First-principles data

HSEsol predicts that Mg$_5$O$_4$Te (C2) has a computed min. direct gap of 2.65 eV, a calculated density of 2.95 g/cm³ and a signed distance to the hull of all other phases (positive above) of 469 meV/atom.
Experiment gives HfSiO4 (I41/amd) a volume of 10.73 Å³/atom (diffraction). DFT-r2SCAN predicts that HfSiO$_4$ (hafnium orthosilicate) (I4$_1$/amd) has an average volume per atom of 11 A^3/atom.
DFT-r2SCAN gives Fe$_8$Ga (R$\bar{3}$) a ΔE$_f$ of -0.1 eV/atom.
When PbHfO3 (perovskite, Pbam) is measured, the band gap is 3.4 eV (optical measurement). DFT-r2SCAN gives PbHfO$_3$ (lead hafnium oxide) (P2$_1$/c) a computed band gap E$_g$ of 3.1 eV.
DFT-r2SCAN predicts that TlSc$_5$S$_6$ (P$\bar{3}$m1) has a calculated density of 4.33 g/cm³, a cohesive energy (E$_{coh}$) of 5.27 eV/atom and a density of states at the Fermi level of 0.407 per eV per atom.
the study of adsorption in HSE06 (starting from r²SCAN+rVV10's structures) predicts that K$_2$TiSb$_2$S$_6$(0001) (P$\bar{3}$) (slab: large) has a HSE06-calculated hydrogen adsorption energy ΔE_H of 0.36 eV.
DFT-r2SCAN gives Ag$_5$Sb (Pmmn) an incompressibility of 90 GPa.
DFT-r2SCAN predicts that Y$_3$Pt$_2$Ge$_3$ (Cmcm) has a shear elastic modulus of 63 GPa and a Young's modulus E of 158 GPa.